DFT results

Ge32OSe31 (space group Pm-3m) was studied in DFT (r2SCAN), where its magnetic moment equals 0.00 μB/atom.
Within DFT (r2SCAN), intermetallic Fe7Co4Ga (space group Cmmm) is found to have a crystallographic density Dx of 8.35 g cm⁻³, an energy above the lowest-energy combination of other phases of 23 meV atom⁻¹, a cohesive energy Ec of 4.70 eV/atom and a total density of states (TDOS) at EF of 0.35 per eV per atom.
stannite SnZnAg2Te4 was studied in hybrid DFT (HSE06), where its theoretical minimum direct band gap equals 0.41 eV.
Within r2SCAN+rVV10, Pb2Se5 (space group P1) is found to have a bulk modulus B of 30 GPa.
The (114) surface plane of intermetallic Pd5Ag2Bi (space group I4/mmm) was studied in RPBE, where its hydrogen adsorption energy calculated with the RPBE functional equals -0.418 eV, its CO adsorption energy using the revised PBE functional of Hammer, Hansen and Nørskov equals -1.43 eV and its difference in adsorption energy (H minus CO) calculated with the RPBE functional equals 1.01 eV.
Within DFT (r2SCAN), Cd2B2O5 (space group P-1) is found to have a bulk modulus B of 110 GPa.
The (010) surface of LiMn3O6 (space group Cm) was studied in DFT (r2SCAN), where its surface energy per unit area equals 1.82 J m-2.
Within DFT (r2SCAN), ErV3O9 (space group C2/c) is found to have an elastic shear modulus of 18 GPa and a modulus of elasticity of 46 GPa.
the scandium gallium oxide Sc3Ga5O12 (space group P-1) was studied in hybrid DFT (HSE06), where its theoretical minimum direct band gap equals 5.09 eV and its theoretical SOC-corrected band gap equals 5.09 eV.
intermetallic HoPtGa (space group Pnma) was studied in DFT (r2SCAN) (remark: 4f moments left out), where its magnetic moment equals 0.00 μB/atom.
Within DFT (r2SCAN), the rubidium neodymium tungsten oxide RbNdW2O8 (space group C2/c) is found to have an elastic shear modulus of 46 GPa and a modulus of elasticity of 118 GPa.
Within r2SCAN+D4, TiSeS (space group P21/m) is found to have an elastic shear modulus of 23 GPa and a modulus of elasticity of 57 GPa.
the strontium copper oxide Sr2CuO3 (space group Immm) was studied in DFT (r2SCAN), where its elongation of the Wulff polyhedron equals 1.06, its flatness of the crystal's equilibrium form equals 1.22, its percentage of total facet area from the dominant form in the equilibrium morphology equals 37 %, its weighted surface energy of the Wulff shape equals 0.849 J m-2, its E_f of a 5 nm nanoparticle equals -2.210 eV/atom and its sphericity of the Wulff shape equals 0.86.
1T-CrSe2 (orbitals: Cr Se) was studied in r2SCAN+rVV10, where its depth of the highest occupied state below the vacuum level in an isolated layer equals 6.06 eV, its vacuum level offset ΔE_vac between the two sides of an isolated layer equals 0.00 eV, its theoretical band gap shift of the free-standing single layer relative to the bulk equals 0.00 eV, its net magnetic moment per unit area of a freestanding monolayer equals 22.6 μB per nm² and its exfoliation energy per unit area equals 29.6 meV/Å².
Within DFT (r2SCAN), the (001) surface plane of intermetallic MgTiPt2 (space group P4/mmm) is found to have a surface energy per unit area of 1.77 J m-2.
the rubidium dysprosium silver telluride RbDy2Ag3Te5 (space group Cmcm) was studied in hybrid DFT (HSE06) (remark: 4f levels left out), where its theoretical minimum direct band gap equals 1.77 eV and its theoretical SOC-corrected band gap equals 1.47 eV.
Within DFT (r2SCAN), the (131) surface plane of cerium copper germanide CeCuGe2 (space group Cmcm) is found to have an E_ads of H2O (r2SCAN) of -0.80 eV, an E_ads of NH3 (r2SCAN) of -0.91 eV and a r2SCAN adsorption energy difference (H2O minus NH3) of 0.104 eV.
Within r2SCAN+rVV10, BiInO2 (space group R-3m) is found to have an elastic shear modulus of 41 GPa and a modulus of elasticity of 112 GPa.
Experimentally, SrSi2 (I41/amd) has a volume of 22.63 Å³/atom (diffraction). Within DFT (r2SCAN), beta-SrSi2 is found to have an atomic volume of 22.7 Å³ per atom.
the vanadium chromium silicide V2Cr3Si3 (space group Ibam) was studied in DFT (r2SCAN), where its crystallographic density Dx equals 5.59 g cm⁻³, its energy above the lowest-energy combination of other phases equals 15 meV atom⁻¹, its cohesive energy Ec equals 4.60 eV/atom and its total density of states (TDOS) at EF equals 0.58 per eV per atom.
ZrTiTe4 (space group P2/m) was studied in r2SCAN+D4, where its theoretical electronic band gap equals 0.00 eV.
Within B3LYP, V_{Hf}⁰ in strontium hafnium oxide Sr2Hf3O8 (space group C2/m) (at the Hf-rich extreme) is found to have a ΔEf of 15.30 eV.
Within r2SCAN+rVV10, the niobium nickel telluride NbNiTe5 (space group Cmcm) is found to have a crystallographic density Dx of 7.04 g cm⁻³, an energy above the lowest-energy combination of other phases of -17 meV atom⁻¹, a cohesive energy Ec of 3.83 eV/atom and a total density of states (TDOS) at EF of 0.27 per eV per atom.
O_{i} in In2BiSe4I (space group Pnma) was studied in the study of a defect in DD-RSH-CAM (with r2SCAN+rVV10's lattice and size correction), where its DD-RSH-CAM donor ionization energy equals 1.64 eV, its defect acceptor level above the VBM (DD-RSH-CAM) equals 1.59 eV and its deepest defect level from the nearest band edge (DD-RSH-CAM) equals 0.87 eV.
A neutral O vacancy in Bi2Si3O9 (space group P63/m) was studied in r2SCANh, where its total magnetic moment difference (cell with one vacancy minus perfect cell) equals 0.00 μ_B.
Co_{Fe} in arsenopyrite-type FeAsTe was studied in the study of a defect (r2SCAN, against HSE06's band edges), where its defect formation energy at mid-gap under the most favorable growth conditions equals 0.18 eV.
Within DD-RSH-CAM, AlZnSbTe (space group R3m) is found to have a bandgap calculated with the DD-RSH-CAM functional of 2.30 eV.
delafossite CuInO2 (space group R-3m) was studied in derived from r2SCAN, and from the RPA on the lowest face (on RPBE's orbitals, with r2SCAN's relaxation), where its Griffith fracture toughness (RPA) equals 0.437 MPa √m.
The (11-1) surface plane of CuGa3N20O56 (space group C2) was studied in r2SCAN+rVV10 (remark: may be polar), where its surface energy per unit area equals 0.25 J m-2.
intermetallic CaMg2Ga4 (space group C2/c) was studied in DFT (r2SCAN), where its E_form of the lowest-energy stoichiometric antisite pair equals 0.53 eV.
Within DFT (r2SCAN), the magnesium indium oxide MgIn2O4 (space group Imma) is found to have an elastic shear modulus of 59 GPa and a modulus of elasticity of 156 GPa.
Experimentally, Cu2HgGeS4 (I-42m) has a volume of 19.84 Å³/atom (diffraction). Within r2SCANh, wurtzite-stannite Cu2HgGeS4 (space group Pmn21) is found to have an atomic volume of 19.9 Å³ per atom.